Calculated properties

r2SCAN+U+rVV10 run on monoclinic Fe2Mn3O6 (C2/m, No. 12) finished: average volume per atom = 10.9 A^3/atom
HSE06 run on BaAg2SnS4 (I-42m) finished: ΔHf = -0.89 eV/atom
r2SCAN+rVV10 run on orthorhombic AsMnNi (Pnma, No. 62) finished: maximum magnetic moment on an individual atom = 3.89 μ_B, magnetisation μ0M = 1.13 T, absolute value of the spin polarization at EF = 69 %, energy by which FM order is favored over the best competing order = 15 meV per magnetic atom
r2SCAN+rVV10 run on monoclinic Ag3Te2Tl (C2/m, No. 12) finished: average volume per atom = 26.3 A^3/atom
AFQMC on cohesion (with the RPA's size correction) run on PbMg(CO3)2 (R-3) finished: cohesive energy from auxiliary-field quantum Monte Carlo = 5.50 eV/atom, correlation share of E_coh = 37 %
r2SCAN run on cubic FeHfSb (F-43m, No. 216) finished: average volume per atom = 19.1 A^3/atom
r2SCAN+rVV10 run on monoclinic CsO3P (P21, No. 4) finished: ΔHf = -2.48 eV/atom; vs measured: CsO3P (P21/c): formation enthalpy = -2.573 eV/atom (298.15 K, National Bureau of Standards evaluation)
r2SCAN+U run on rhombohedral CuFeLa2O6 (R-3, No. 148) finished: density ρ = 6.94 g/cc
r2SCAN run on monoclinic BiCs2F6Ga (C2/m, No. 12) finished: ΔHf = -2.70 eV/atom
r2SCAN run on tetragonal CsF6KPb2 (I-42m, No. 121) finished: average volume per atom = 21.3 A^3/atom
rev-vdW-DF2 run on Ba(PF6)2 (P-1) finished: ΔHf = -2.97 eV/atom
HSE06 run on cubic F4O4ThXe (F-43m, No. 216) finished: computed smallest direct gap = 3.03 eV
r2SCAN run on monoclinic NbTi (P21/m, No. 11) finished: average volume per atom = 17.6 A^3/atom
HSE06 run on monoclinic Cl2O4 (P21/m, No. 11) finished: computed band gap Eg = 4.67 eV
r2SCAN run on tetragonal NaPRh (P4/nmm, No. 129), non-spin-polarized finished: shear modulus μ = 34 GPa, Young's modulus = 87 GPa
r2SCAN+D4 run on monoclinic AcITe (P21/c, No. 14) finished: magnetic moment = 0.00 Bohr magnetons per atom
r2SCAN+U run on orthorhombic Cr2NiO4 (Imma, No. 74) finished: ΔHf = -2.03 eV/atom; vs measured: Cr2NiO4 (cubic, Fd-3m): formation enthalpy = -1375.7 kJ/mol (298 K)
r2SCAN run on monoclinic Li2LuO4Sc (P21/m, No. 11) finished: density ρ = 5.66 g/cc, energy above the convex hull of competing phases = 27 meV atom⁻¹, atomization energy per atom = 6.05 eV/atom
r2SCAN+rVV10 run on orthorhombic Na2Se2Zn (Ibam, No. 72) finished: average volume per atom = 23.1 A^3/atom
DD-r2SCANH run on orthorhombic LiNaS (Pnma, No. 62) finished: minimum direct energy gap less the fundamental gap with the dielectric-dependent hybrid DD-r²SCANH = 0.00 eV
r2SCAN run on tetragonal F7TaTl2 (P-4m2, No. 115) finished: computed band gap Eg = 4.90 eV
the learned potential PET-OMATPES, at its own relaxed structure and not DFT's run on Cr3VO5N (P1) finished: MLIP-relaxed volume = 9.78 A^3/atom, MLIP formation energy (MLIP-relaxed structures) = -2.202 eV/atom, MLIP energy above competing phases (MLIP-relaxed structures) = 38 meV atom⁻¹
r2SCAN run on rhombohedral AcGa2LaO6 (R32, No. 155) finished: ΔHf = -2.96 eV/atom
r2SCAN run on orthorhombic Cr3O8Os (Cmmm, No. 65) finished: maximum magnetic moment on an individual atom = 2.07 μ_B, magnetisation μ0M = 0.00 T, absolute value of the spin polarization at EF = 0.0 %, energy by which FM order is favored over the best competing order = -36 meV per magnetic atom
r2SCAN+rVV10 run on orthorhombic K2Rb5Te3 (Cmcm, No. 63) finished: density ρ = 2.83 g/cc, energy above the convex hull of competing phases = 43 meV atom⁻¹, atomization energy per atom = 2.40 eV/atom, total density of states (TDOS) at EF = 0.11 per eV per atom
PBE+U linear response run on tetragonal F6K2NiPd (P4/m, No. 83), transition: Néel finished: Weiss constant θ from linear-response Jij = -551 K, linear-response magnon bandwidth W = 214 meV, linear-response magnon speed = 58.9 km s⁻¹
r2SCAN+U run on MnFeO3 (Cc) finished: magnetic moment = 0.00 Bohr magnetons per atom
r2SCAN+U run on PdVAsO6 (P312) finished: computed band gap Eg = 0.78 eV
r2SCAN+rVV10 run on orthorhombic PtSSn (Pca21, No. 29) finished: ΔHf = -0.68 eV/atom
r2SCAN run on tetragonal Co2Ga9Gd2Ru3 (I4/mmm, No. 139) finished: maximum magnetic moment on an individual atom = 7.10 μ_B, magnetisation μ0M = 0.00 T, absolute value of the spin polarization at EF = 0.0 %, energy by which FM order is favored over the best competing order = -4 meV per magnetic atom
r2SCAN+rVV10 run on monoclinic Li2O3Sn (C2/m, No. 12) finished: density ρ = 5.09 g/cc, energy above the convex hull of competing phases = 6 meV atom⁻¹, atomization energy per atom = 4.65 eV/atom; vs measured: Li2O3Sn (β, C2/c): density = 4.98 g/cm³ (single crystal, X-ray density, X-ray diffraction)
HSE06 run on trigonal B2F2GeO3 (P31m, No. 157) finished: computed smallest direct gap = 6.76 eV